Simulation summary

We ran GGA-PBE on TaNbAl10 [P312] (+0.75% biaxial strain in the (0001) plane) and found that its volume is 16.5 Å³/atom.

We ran PBE+D3(BJ) on Ta3Nb3Br16 [Cm] and found that its volume is 25.2 Å³/atom.

When Ta2WMoP4 [Pmm2] (-1% uniaxial strain along [100]) is calculated with PET-OMAD-S (machine-learned potential), the volume is 14.7 Å³/atom.

When SnSi3O8 [P3m1] is calculated with MACE-MPA-0+D3(BJ) (machine-learned potential), the volume is 19.6 Å³/atom.

When Cs2NaInI6 [P4/mmm] is calculated with PET-OMAD-S (machine-learned potential), the volume is 43.7 Å³/atom.

When In2GaAlN4 [Cm] (-1% uniaxial strain along [100]) is calculated with PET-OMat-S (machine-learned potential), the volume is 13.4 Å³/atom.

When GePb3C4 [R3m] is calculated with PET-MAD-S 1.6 (machine-learned potential), the volume is 17.2 Å³/atom.

We ran SevenNet-0 (machine-learned potential) on CaFe2HfO6 [R32] (at 1.5 GPa) and found that its volume is 11.3 Å³/atom.

We ran SevenNet-l3i5 (machine-learned potential) on In2GaAlSe6 [P-6m2] and found that its volume is 25.6 Å³/atom.

We ran rigid-ion Morse (force field) on MgO [Fm-3m] (-1.5% uniaxial strain along [110]) and found that its volume is 9.5 Å³/atom. Measurements on unstrained MgO (Fm-3m) find a volume of 9.35 Å³/atom (300 K, diffraction).

We ran GGA-PBEsol on IrNi [P4/mmm] and found that its volume is 12.3 Å³/atom.

When NiCu [Fdd2] is calculated with GGA-PBEsol, the volume is 10.8 Å³/atom.

When LuYIn2O6 [Imm2] is calculated with GGA-PBEsol, the volume is 13.2 Å³/atom.

When B2NP [P3m1] (at 2 GPa) is calculated with GFN1-xTB (tight binding), the volume is 9.6 Å³/atom.

When SnCdGe2As4 [Cm] is calculated with PET-OMat-S (machine-learned potential), the volume is 26.7 Å³/atom.

We ran MACE-MPA-0 (machine-learned potential) on TiAlN2 [Pmmn] and found that its volume is 9.1 Å³/atom.

When RuCo2NiSi8 [P4/mmm] (at 8 GPa) is calculated with r²SCAN, the volume is 12.7 Å³/atom.

When Ga3Al2P2Sb3 [Cm] is calculated with PET-OMat-S (machine-learned potential), the volume is 26.0 Å³/atom.

We ran GGA-PBEsol on BaCaFe2O6 [P4/mmm] (spins alternating (001) planes) and found that its volume is 11.2 Å³/atom.

When GaSb [I-4m2] (-1.5% uniaxial strain along [110]) is calculated with PET-MAD-S 1.6 (machine-learned potential), the volume is 23.3 Å³/atom.

When fluorite-type SnO2 is calculated with r²SCAN, the volume is 10.9 Å³/atom. Experimentally, SnO2 (P42/mnm) has a volume of 11.97 Å³/atom (diffraction).

When B2 VRu is calculated with GGA-PBEsol, the volume is 13.2 Å³/atom. Experiment gives VRu (Pm-3m) a volume of 13.37 Å³/atom (diffraction).

We ran PET-OMAD-S (machine-learned potential) on LiAgB2Si2 [P-3m1] (at 3 GPa) and found that its volume is 12.7 Å³/atom.

When CaFCl [F-43m] is calculated with GGA-PBE, the volume is 20.2 Å³/atom. As measured, CaFCl (P4/nmm) has a volume of 17.23 Å³/atom (diffraction).